compound  space group  system  experimental value  method  remark  result
Cu2WS2Se2  Fmm2, #42  two-dimensional structure, 1 layer  -  PBE  doubtful  IP 5.2 eV
Ca3GeO  Imma, #74  -  Ca3GeO (Pm-3m): volume 21.14 Å³/atom (diffraction)  PBEsol  -  cell volume per atom 20 Å³ per atom
SnGeO4  Cmmm, #65  (010) slab, 6.6 Å film  -  PBEsol  -  IP 7.7 eV
CoFe  P4/mmm  neutral Fe-on-Co antisite, under -3.6% of biaxial strain in the (001) plane, 32-atom cell, Co-rich  -  PBEsol  -  formation energy 0.0 eV
Ge3C  R3m, #160  -  -  PBEsol  doubtful: it includes the strain energy of another functional's geometry  formation energy from the elements 0.6 eV/atom
AgSbTe2  R-3m, #166  (11-20) slab, 4.4 Å film  -  revPBE+D3(BJ)  -  IP 4.3 eV
SrMn2O4  C2/c  neutral O vacancy (site 2 of 2), 28-atom cell, from the pure elements  -  r2SCAN  doubtful: it includes the strain energy of another functional's geometry  formation energy 4.0 eV
Al3NPAs  Imm2, #44  -  -  PBEsol  -  cell volume per atom 17 Å³ per atom